First-principles data

compound, space group, system, measured, method, remark, result
(010)-oriented PbCl2-type SrF2 surface, -, t_film = 5.7 Å, -, HSE06@PBE, -, theoretical direct band gap 8.126 eV
Al2InGaN4, Cm, -, -, PET-OMAD-S (machine-learned potential), -, highest Gamma-point phonon wavenumber of the calculated cell 707.4 cm⁻¹; mixing energy relative to In3GaN4 and Al3GaN4 in the Cm structure 43.97 meV/atom
(001)-oriented γ-LiAlO2 surface, -, t_film = 11.0 Å, -, DFT (PBEsol), -, electron affinity χ 2.49 eV
HfSiC2, "R3m, no. 160", "neutral carbon vacancy (next to 3 Hf and 1 Si), 28-atom simulation cell, with respect to the elemental phases", -, DFT (PBEsol), doubtful: it includes the strain energy of another functional's geometry, defect formation enthalpy ΔHf 1.18 eV
(001)-oriented monoclinic Ga2O3 surface, -, t_film = 5.6 Å, -, DFT (PBEsol), -, IP 6.82 eV
pyrite-type CuSe2, -, "sulfur-for-selenium substitution, with 6.25% sulfur", -, DFT (PBE), -, density of states N(E) averaged over approximately EF ± 0.4 eV 0.563 states/eV per atom
β-Mn2V2O7, C2/m, -, "Mn2V2O7 (alpha, triclinic, P-1): ordered moment 5.19 μB (single crystal, for Mn, 4 K, single-crystal neutron diffraction refinement)", RPBE, not the ground state, maximum site-projected spin moment 4.301 μB
(100)-oriented InCl surface, "Cmcm, no. 63", t_film = 4.3 Å, -, r2SCAN meta-GGA, -, IP 5.76 eV